First-principles data

VSe (vanadium(II) selenide) in P63/mmc (uniaxially strained by +1% along [0001]) was studied in PBEsol (remark: not the ground state), where its calculated electronic band gap equals 0.00 eV.

Within HSE06, Sr3AsP in Pmmn is found to have a calculated electronic band gap of 1.47 eV.

Within DD-PBE0, ordered Mg0.5Hg0.5S0.75Se0.25 in P3m1 (constrained to the Mg2Cd2S3Se lattice) is found to have a calculated electronic band gap of 1.31 eV.

Within GW (G0W0@r2SCAN), PdSe2Br6 in P-1 (under 3 GPa) is found to have a calculated electronic band gap of 1.75 eV.

InB3N4 in P-43m was studied in GFN1-xTB (tight binding), where its calculated electronic band gap equals 3.83 eV.

ordered Cd0.25Zn0.75S in Amm2 (biaxially strained by +0.8% in the (001) plane) was studied in HSE06, where its calculated electronic band gap equals 2.83 eV. When Cd0.25Zn0.75S (alloy, P63mc) is measured, the band gap is 3.2 eV (film, optical absorption).

Within PBE0, Sn2Hg2ZnS5 in I-4m2 is found to have a calculated electronic band gap of 1.28 eV.

Within HSE12s, Ca3Pt4Zn in I4/mmm is found to have a calculated electronic band gap of 0.00 eV.